DFT results

PbTiN2 (P4/nmm), -3.6% biaxial strain in the (100) plane; PET-OMAD-S (machine-learned potential); energy relative to the unstrained structure 23.72 meV per atom; half-trace of the in-plane stress tensor (compression negative) -8.245 GPa
ordered Sn0.5Si0.5O2 (Cmmm, No. 65); r2SCAN+D3(BJ); computed smallest direct gap 2.515 eV
In2GaAl3N6 (Cm); DFT (PBE); computed smallest direct gap 1.592 eV
PtNiGe2 (Pmc21), +2% uniaxial strain along [001], other dimensions held; DFT (PBE); electronic density of states near the Fermi level (within about 0.2 eV) 0.311 states/eV per atom; energy relative to the unstrained structure 3.700 meV per atom; uniaxial stress (tension positive) 3.866 GPa
Li2Co3BiO8 (R-3m, No. 166); PBE+U; total magnetic moment per atom 0.00 Bohr magnetons per atom
In5GaN6 (R3); rSCAN; m_e* 0.04 m0
Zn2CdTe3 (Cmc21, No. 36); Stillinger-Weber (force field); polycrystalline shear modulus in the Voigt-Reuss-Hill approximation 20.19 GPa; Hill-averaged Young's modulus 53.20 GPa; isotropic Poisson ratio (VRH) 0.318; v_L (polycrystal) 3.626 km/s; aggregate shear-wave velocity V_S 1.874 km/s; Debye temperature from elastic constants 200.7 K
ordered Sc0.25Ga0.25Al0.5N (P3m1, No. 156); DFT (PBEsol) (remark: without LO-TO splitting); highest-frequency Γ mode without LO–TO splitting 770 1/cm
ordered SrHf0.5Ti0.5O3 (Pmm2, No. 25), [010] axis strained uniaxially by -1%; SevenNet-l3i5+D3(BJ) (machine-learned potential); energy relative to the unstrained structure 1.064 meV per atom; uniaxial stress (tension positive) -2.576 GPa
Sr2Co5Cd5 (P-6m2, No. 187); SevenNet-l3i5 (machine-learned potential); polycrystalline shear modulus in the Voigt-Reuss-Hill approximation 21.71 GPa; Hill-averaged Young's modulus 57.79 GPa; C11 76.68 GPa; C12 35.74 GPa; C13 46.21 GPa; C33 119.8 GPa
PbSi2Ge3 (P3m1, No. 156), ε_biax = +0.75% in the (0001) plane; DFT (PBE); strain perpendicular to the (0001) plane -0.429 %
YNi2Si2 (I4/mmm, No. 139); DFT (PBE); mean atomic volume 15.1 Å3/atom [experimental value: volume = 14.97 Å³/atom (diffraction)]
omega-hafnium metal; DFT (PBE); mean atomic volume 22.2 Å3/atom [experimental value: Hf (P63/mmc): volume = 22.35 Å³/atom (diffraction)]
CaMnSe3 (I4/m, No. 87), ε_biax = +0.75% in the (110) plane; DFT (PBE) (remark: not the ground state; doubtful: the cell's symmetry or starting geometry may have kept it from a lower structure); total magnetic moment per atom 0.01 Bohr magnetons per atom
Sn5Ge5Si2 (Cm), +3.6% shear strain between [100] and [010]; GFN1-xTB (tight binding); energy relative to the unstrained structure 2.936 meV per atom; shear stress σ_s 0.961 GPa
CSe2 (carbon diselenide) (Ima2, No. 46); HSE06@PBE; computed band gap 1.93 eV
In2GaAs3 (I-4m2), +1.2% biaxial strain in the (001) plane; DFT (PBEsol) (remark: without LO-TO splitting); highest-frequency Γ mode without LO–TO splitting 235 1/cm
Sn3Si2C3 (Amm2, No. 38), at 6 GPa; DFT (PBE); lattice parameter a 3.320 angstrom; lattice constant b 6.130 angstrom; unit cell dimension c 13.42 angstrom; crystal density 5.453 g/cm3; average nearest-neighbor distance 1.973 angstrom; minimum first-shell distance around Si 2.100 angstrom
Sn2GeC (Pmm2, No. 25); DFT (PBE) (remark: without LO-TO splitting); highest-frequency Γ mode without LO–TO splitting 593 1/cm
gamma-titanium monohydride (P42/mmc, No. 131), at 7.5 GPa; MS2; electronic density of states near the Fermi level (within about 0.2 eV) 0.473 states/eV per atom; average electron speed at the Fermi level 2.902 10⁵ m/s
Pb2BiNbO6 (P4/mmm, No. 123); PBEsol+U; mean atomic volume 15.0 Å3/atom
SrZrFe4 (F-43m, No. 216); DFT (PBE) (remark: doubtful); D(E_F) 1.219 states/eV per atom; spin polarization near the Fermi level -70.07 %
Na2CuBr3 (P-3m1, No. 164); PBE+D3(BJ); mean atomic volume 23.1 Å3/atom
ordered Zn0.5Hg0.5S0.75Se0.25 (Pmm2, No. 25); HSE06@PBE; computed smallest direct gap 1.183 eV
H2NiO2 (P-3m1, No. 164), +1.5% (0001) biaxial strain, out-of-plane dimension fixed; vdW-DF-C09; computed band gap 0.83 eV [experimental value: unstrained H2NiO2 (P-3m1): band gap = 3.5 eV (powder, UV-Vis diffuse reflectance edge)]
ZrSi5N8 (I-4, No. 82); WC (remark: doubtful: it includes the strain energy of another functional's geometry); E_form -1.27 eV/atom
scheelite-type samarium orthoarsenate; DFT (PBEsol); lattice parameter a 5.093 angstrom; unit cell dimension c 11.31 angstrom; crystal density 6.550 g/cm3; average nearest-neighbor distance 1.835 angstrom
Hf2TiC3 (P-3m1); DFT (PBE); lattice parameter a 3.223 angstrom; unit cell dimension c 7.858 angstrom; crystal density 10.35 g/cm3; average nearest-neighbor distance 2.264 angstrom
Mn3SnN (R-3m, No. 166); HSE06 hybrid DFT; computed band gap 0.00 eV
ordered Mg0.25Cd0.75O (P3m1, No. 156), +1% [0001] uniaxial strain, lateral dimensions fixed; HSE06@PBE; computed band gap 1.43 eV
ordered GaTe0.25Se0.25S0.5 (P3m1, No. 156); PBE+D3(BJ) (remark: without LO-TO splitting); highest-frequency Γ mode without LO–TO splitting 325 1/cm
ordered InAs0.5P0.5 (P3m1, No. 156), ε_biax = -1% in the (0001) plane; PET-OMat-S (machine-learned potential); energy relative to the unstrained structure 2.065 meV per atom; half-trace of the in-plane stress tensor (compression negative) -1.193 GPa